DFT results

formula; symmetry; case; functional; remark; result; lab value
PbGe3O8; C2/m; on the lattice of SnGe3O8; HSE06@PBE; -; calculated smallest direct gap 2.611 eV; -
Al2TeS4; C2/m; on the lattice of In2TeS4; HSE06+D3; -; calculated band gap 2.20 eV; -
CdPb4Se5; I4/mmm; -; rSCAN; -; reciprocal of the direction-averaged inverse hole effective mass 0.242 m_e; -
Pb2MgSe3; Immm; +1% biaxial strain in the (001) plane; DD-r²SCANH; -; calculated smallest direct gap 1.747 eV; -
Ta4Nb5; I4/mmm; -; GGA-PBEsol; without LO-TO splitting; ω_max(Γ) 189 cm-1; -
Cs3BiO4; Imm2; -; B1WC; -; calculated band gap 3.57 eV; -
Fe3Co4Ni5; Pmm2; +1.5% biaxial strain in the (001) plane; GGA-PBEsol; -; "a-axis length 3.537 Å; unit cell dimension b 3.537 Å; lattice parameter c 10.25 Å; D_calc 9.024 g cm⁻³; mean distance to the closest neighbouring atom 2.447 Å; shortest Fe–X distance (X in the first shell) 2.436 Å"; -
Mg2ScAl; I4/mmm; -; PET-OMat-S (machine-learned potential); -; softest optical mode frequency at q = 0 (negative if unstable) 144.7 cm-1; -
cubic double perovskite barium iron molybdate; -; -2.4% biaxial strain in the (110) plane; GGA-PBEsol; -; "D(E) averaged from about 0.2 eV below to about 0.2 eV above EF 0.178 states/eV per atom; spin polarization ratio near the Fermi energy -98.78 %; maximum site-projected spin moment 3.677 μB; elastic strain energy 15.21 meV per atom; mean in-plane stress (negative in compression) -7.907 GPa"; unstrained Ba2FeMoO6 (Fm-3m): ordered moment = 4.1 μB (for Fe, 10 K, neutron powder diffraction)
Au2CuIn; I4/mmm; -; HSE; -; "D(E) averaged from about 0.2 eV below to about 0.2 eV above EF 0.226 states/eV per atom; average band velocity magnitude at EF 16.12 10⁵ m/s"; -
CaTiIrAl; P4/nmm; -; WC; doubtful: the average over energy may be far from the value at the Fermi level itself, and can even change the other way; D(E) averaged from about 0.2 eV below to about 0.2 eV above EF 0.312 states/eV per atom; -
HfWTi2Si4; Pmm2; -; HISS; -; bulk modulus B 172 GPa; -